Computed values

TiNb2N3 (P-6m2, No. 187); PBE; formation energy from the elements: -1.48 eV atom⁻¹
CaAl2Si2-type BaCd2As2; PBE; formation energy from the elements: -0.65 eV atom⁻¹
defect chalcopyrite CdAl2S4 (I-4); LDA; formation energy from the elements: -1.07 eV atom⁻¹
ZrHfC2 (P-6m2, No. 187); LDA (remark: doubtful: it includes the strain energy of another functional's geometry); formation energy from the elements: -0.85 eV atom⁻¹
rutile rhodium dioxide; vdW-DF-C09; formation energy from the elements: -1.05 eV atom⁻¹ [measured: formation enthalpy -244.9 kJ/mol (powder, 298.15 K, solid-state EMF cell)]
CdZnSe2 (P-4m2, No. 115); LDA; formation energy from the elements: -0.58 eV atom⁻¹
Mg2FeCl6 (Fm-3m, No. 225); r2SCAN; formation energy from the elements: -1.03 eV atom⁻¹
Na4H3Cl (Pm-3m, No. 221); PBE; formation energy from the elements: -0.54 eV atom⁻¹
WTaNb2C4 (P4/mmm, No. 123); PBE (remark: doubtful: it includes the strain energy of another functional's geometry); formation energy from the elements: -0.40 eV atom⁻¹
NbCu (P63/mmc); PBEsol; formation energy from the elements: 0.60 eV atom⁻¹
La4Sb3P (Pm-3m, No. 221); PET-OMAD-S (machine-learned potential); formation energy from the elements: -1.09 eV atom⁻¹
Al3N2Sb (P3m1); PET-MAD-S 1.6 (machine-learned potential); formation energy from the elements: -0.86 eV atom⁻¹